| Formula | Space group | Case | Theory | Remark | Atomic volume [A^3/atom] | observed |
|---|---|---|---|---|---|---|
| K₂AgAs | Cmcm | - | SevenNet-0 (machine-learned potential) | - | 31.4 | K2AgAs (C2221): volume 29.86 Å³/atom (diffraction) |
| AuHg₂BSe₄ | I4̄ | - | MACE-MPA-0 (machine-learned potential) | - | 25.1 | - |
| Cu₃AsO₂Se₂ | C2 | - | r²SCAN+D3(BJ)-ATM | - | 15.8 | - |
| Sr₂CoZnO₂Se₂ | P3m1 | -0.5% [112̄0] uniaxial strain | r2SCAN meta-GGA | not the ground state | 20.3 | - |
| Sr₂NiCuAs₂ | P6̄m2 | - | GGA-PBEsol | - | 21.3 | - |
| SrTiSb | I4/mmm | +1% isotropic strain within the (110) plane | r²SCAN+SOC | - | 28.1 | - |
| ScHfRuPt | F-43m | - | GGA-PBEsol | - | 16.9 | - |
| Mg₆Ir₂Au | P3̄m1 | - | DFT-LDA | - | 16.3 | - |
| Ba₂SrSeO₆ | Fm3̄m | - | r²SCAN+D4 | - | 14.6 | - |
| RuAl | Pm | - | HSE06 hybrid DFT | - | 13.5 | RuAl (Pm-3m): volume 13.39 Å³/atom (diffraction) |
| Li₂BaBiP | I4mm | - | MS-PBEl | - | 24.6 | - |
| Sc₃As₂S | P3̄m1 | +3.6% isotropic strain within the (0001) plane | HSE06 hybrid DFT | - | 20.4 | - |
| Ti₃Mo₃Ge₂Si | P6̄2m | - | SevenNet-0 (machine-learned potential) | - | 15.6 | - |
| MoPd3Zn2 | P4/mmm | - | GAM | - | 15.0 | - |
| Hg₃S₂Se | Imm2 | - | r2SCAN meta-GGA | - | 27.2 | - |
| rubidium hexabromotitanate(IV) (Rb₂TiBr₆) | I4/m | - | PET-OMat-S (machine-learned potential) | - | 35.0 | - |